With vdW-DF2, we obtain for CuZr2 in I4/mmm a volume of 20.4 Å^3/atom. As measured, it has a volume of 19.33 Å³/atom (diffraction). Calculations on Nb2PbO6 in Pmma with HSE06 yield a calculated band-gap energy of 2.92 eV. Calculations on Ga5FeOs4 in P4/mmm (+1.6% biaxial strain in (110), no Poisson relaxation) with PBEsol yield an avg. NN distance r_NN of 2.592 Å, a d_min(Fe–first shell) of 2.546 Å and a longest Fe bond length in the first coordination shell of 2.574 Å. With HSE06, we obtain for MgRuBa2N in P4/mmm a stiffness matrix element C33 of 261.6 GPa, a stiffness matrix element C44 of 23.67 GPa, a Hill-averaged Poisson ratio of 0.274, a speed of sound (longitudinal, polycrystalline) of 4.167 km/s, a transverse acoustic velocity v_T in polycrystalline form of 2.326 km/s and a Debye temperature (elastic) of 259.7 K. Calculations on IrRuO4 in Pmn2_1 ((001)-plane biaxial strain: +1.2%) with MS1 yield a volume of 10.7 Å^3/atom. With TM, we obtain for B4PAsSb2 in Pmm2 (remark: doubtful: it includes the strain energy of another functional's geometry) an E_f of 0.17 eV per atom. Calculations on ordered In0.25Al0.75As0.5P0.5 in P3m1 with PET-MAD-S 1.6 (machine-learned potential) yield an E_f of -0.57 eV per atom. With mBEEF, we obtain for AlNi12Si3 in P4/mmm an E_f of -0.47 eV per atom. With HSE06, we obtain for WTiCSi in R3m a density of states N(E) averaged over approximately E_F ± 0.2 eV of 0.569 states/eV per atom and an average band velocity magnitude at E_F of 4.708 10⁵ m/s. Calculations on PbTi2N in R-3m with PET-MAD-S 1.6 (machine-learned potential) yield an E_f of -1.05 eV per atom. Calculations on Sn2AuCo9 in P-3m1 with HSE12s yield a density of states N(E) averaged over approximately E_F ± 0.4 eV of 0.347 states/eV per atom, a spin polarization ratio near the Fermi energy of -39.03 % and a maximum spin magnetic moment on a single atom of 2.160 μB. With PBEsol, we obtain for InNbTaSi in P-3m1 (remark: without LO-TO splitting) a highest phonon wavenumber at q = 0 (without LO–TO splitting) of 447 cm⁻¹. With optB88-vdW, we obtain for ordered KTa0.5Nb0.5O3 in Cm ([001] axis strained by +2%, remaining dimensions unchanged) a hole effective mass (harmonic mean over directions) of 1.736 m_e. With GFN1-xTB (tight binding), we obtain for 4H-SiC a volume of 11.3 Å^3/atom. Experimentally, SiC (R3m) has a volume of 10.36 Å³/atom (diffraction). With LDA, we obtain for AlNi5Re in P4/mmm (constrained to the MnNi5Al lattice) a density of states N(E) averaged over approximately E_F ± 0.4 eV of 0.871 states/eV per atom. Calculations on BiAlMg2O6 in R3 (+1.6% biaxial strain in (0001), no Poisson relaxation) with MACE-MPA-0 (machine-learned potential) yield a strain energy per atom of 6.893 meV atom⁻¹ and a mean in-plane stress (negative in compression) of 6.013 GPa.